Calculated properties

Q: What does HSE06@PBE give for the (0001) surface of beta-Ge3N4 (space group P63/m) (6.2 Å film)?
A: The electron affinity (EA) is 4.92 eV.

Task: estimate the SevenNet-l3i5 (machine-learned potential) result for Ti$_{3}$CN$_{2}$ (space group P$\bar{3}$m1, #164).
Answer: volume per atom 9.8 Å^3/atom

Q: What does PBE0@PBE give for Bi2Te3 (space group R-3m)?
A: The calculated minimum direct band gap is 0.953 eV.
Experiment gives Bi2Te3 (R-3m) a smallest direct gap of 0.18 eV.

Q: What does MACE-MPA-0 (machine-learned potential) give for Sn substituting for As in wurtzite BAs (space group P63mc) (under -2% of biaxial strain in the (0001) plane, 1 in 18)?
A: The substitution energy is 1.82 eV.

Q: What does HSE06 give for a two-dimensional crystal of scandium sesquitelluride (Sc$_{2}$Te$_{3}$) (space group R$\bar{3}$m, #166) (3-layer stack)?
A: The electron affinity (EA) is 4.60 eV.

Q: What does PBE give for neutral antisite Pd on the Ga sublattice (next to 3 Ga and 2 Pd) in LaPdGa$_{6}$ (space group P4/mmm, #123) (32-atom simulation cell)?
A: The N(E) within ~0.4 eV of E$_{F}$ is 0.345 states/eV per atom.

Task: estimate the PBEsol result for ordered NbAs$_{0.5}$P$_{0.5}$ (space group Imm2, #44).
Answer: formation energy per atom -0.92 eV/atom

Task: estimate the SevenNet-0+D3(BJ) (machine-learned potential) result for InGa5Te6 (space group Cm).
Answer: volume per atom 30.4 Å^3/atom

Q: What does PBEsol give for GaAlPSb (space group R3m)?
A: The lattice constant a is 4.088 Å and the length of lattice vector c is 20.15 Å.

Q: What does PBE give for the (110) surface of CrFeCoSi (space group F-43m) (6.0 Å film) (remark: doubtful)?
A: The work function is 4.68 eV.

Q: What does LDA give for an In dopant on a Si site (site 1 of 2) in 4H-carborundum ((0001)-oriented, in-plane biaxial strain of +1%, 1 of 16 sites doped) (remark: doubtful: it includes the strain energy of another functional's geometry)?
A: The substitution energy is 4.21 eV.

Task: estimate the r²SCAN result for a neutral Ge vacancy (4-fold site) in ordered Ge$_{1.5}$Si$_{1.5}$N$_{4}$ (space group Imm2, #44) (28-atom simulation cell) (remark: doubtful: the cell, or its vacuum, may be too small for this result).
Answer: mean radial shift ⟨Δr⟩ of the defect's first neighbours (negative if inward) 0.244 Å and maximum atomic displacement in the host lattice 0.372 Å

Task: estimate the r²SCAN result for the (11$\bar{2}$0) TaNbN surface (space group P3m1, #156) (slab thickness = 4.6 Å) (remark: doubtful: it includes the strain energy of another functional's geometry).
Answer: surface formation energy 2.73 J/m2

Task: estimate the r²SCAN result for ordered Al$_{0.25}$In$_{0.75}$P$_{0.25}$As$_{0.75}$ (space group Amm2, #38) (remark: doubtful: it includes the strain energy of another functional's geometry).
Answer: energy of mixing ΔE$_{mix}$ (reference states: In$_{4}$PAs$_{3}$ and Al$_{4}$PAs$_{3}$, both in space group Amm2) 10.43 meV atom⁻¹

Q: What does MACE-MPA-0 (machine-learned potential) give for the (11-20) surface of CuPt-ordered GaAlAs2 (space group R3m) (12.0 Å film)?
A: The surface formation energy is 0.62 J/m2.

Q: What does LDA+U give for ordered Li$_{2}$VMo$_{0.5}$W$_{0.5}$O$_{4}$ (space group P$\bar{1}$, #2) (remark: doubtful: it includes the strain energy of another functional's geometry)?
A: The energy of mixing ΔE$_{mix}$ (reference states: Li$_{2}$VMoO$_{4}$ and Li$_{2}$VWO$_{4}$, both in space group C2/m) is -2.488 meV atom⁻¹.

Task: estimate the PBE+D3(BJ) result for a two-dimensional crystal of BiSb$_{5}$Se$_{9}$.
Answer: E$_{vac}$ − E$_{VBM}$ 5.41 eV

Q: What does PBEsol give for ZrTiO4 (space group Pc)?
A: The formation energy per atom is -3.34 eV/atom.
Measurements on ZrTiO4 (alloy, Pbcn) find a formation enthalpy of -2024 kJ/mol (298 K, oxide-melt solution calorimetry).

Task: estimate the PBE result for the (010) CrNiTe$_{2}$ surface (space group Imm2, #44) (slab thickness = 17.1 Å).
Answer: work function 4.58 eV

Task: estimate the PBEsol result for a neutral Sc vacancy (site 1 of 2) in YSc$_{4}$N$_{5}$ (space group C2/m, #12) (30-atom simulation cell, with respect to the elemental phases).
Answer: defect formation energy 9.55 eV

Task: estimate the PBE result for ordered Hf$_{0.75}$Ti$_{0.25}$C (space group R$\bar{3}$m, #166).
Answer: lattice constant a 3.247 Å and length of lattice vector c 31.68 Å

Q: What does HSE06 give for Al$_{2}$NP (space group R3m, #160)?
A: The calculated minimum direct band gap is 0.223 eV.

Task: estimate the RPBE result for a two-dimensional crystal of rhombohedral bismuth triselenide (3-layer stack).
Answer: E$_{vac}$ − E$_{VBM}$ 5.38 eV

Task: estimate the LDA result for the (11$\bar{2}$0) FeCoNi surface (space group P3m1, #156) (slab thickness = 4.9 Å) (remark: doubtful: it includes the strain energy of another functional's geometry).
Answer: surface formation energy 3.25 J/m2

Task: estimate the LDA result for a neutral O vacancy (next to 1 Ga and 3 In) in ordered InGa$_{0.5}$Al$_{0.5}$O$_{3}$ (space group P$\bar{6}$m2, #187) (30-atom simulation cell, with respect to the elemental phases) (remark: doubtful: it includes the strain energy of another functional's geometry).
Answer: defect formation energy 4.96 eV

Q: What does MACE-MPA-0 (machine-learned potential) give for Ti$_{3}$NbN$_{4}$ (space group P4/mmm, #123)?
A: The c$_{44}$ is 100.9 GPa.

Q: What does SCAN give for RuRh2Al3 (space group P-3m1)?
A: The N(E) within ~0.4 eV of E$_{F}$ is 0.193 states/eV per atom.

Q: What does PBE give for the (001) C49 titanium disilicide surface (slab thickness = 3.6 Å)?
A: The work function is 4.39 eV.
When TiSi2 (Fddd) is measured, the work function is 4 eV (approximate mid-value of reported values).

Task: estimate the RPBE result for neutral antisite Al on the Ga sublattice (site 1 of 6) in Ga$_{6}$AlAs$_{6}$Sb (space group P1, #1) (28-atom simulation cell, with respect to the elemental phases) (remark: doubtful: it includes the strain energy of another functional's geometry).
Answer: defect formation energy -0.23 eV

Q: What does PBEsol give for a (110)-oriented slab of tungsten silicide (WSi$_{2}$) (about 11 Å thick, with tantalum in place of the outermost tungsten)?
A: The average nearest-neighbour interatomic distance is 2.580 Å, the vertical height h between the lowest and highest atoms is 9.117 Å and the distance from a substituent to the closest unsubstituted atom of the slab is 2.602 Å.

Q: What does PBEsol give for the (100) surface plane of manganese monophosphide (MnP) (space group Pnma, #62) (slab thickness = 10.3 Å)?
A: The surface formation energy is 2.92 J/m2.

Task: estimate the PBE result for ordered CdS$_{0.5}$Te$_{0.5}$ (space group P3m1, #156) (remark: doubtful: the gap is so narrow that the bands may be crossed or inverted).
Answer: calculated electronic band gap 0.04 eV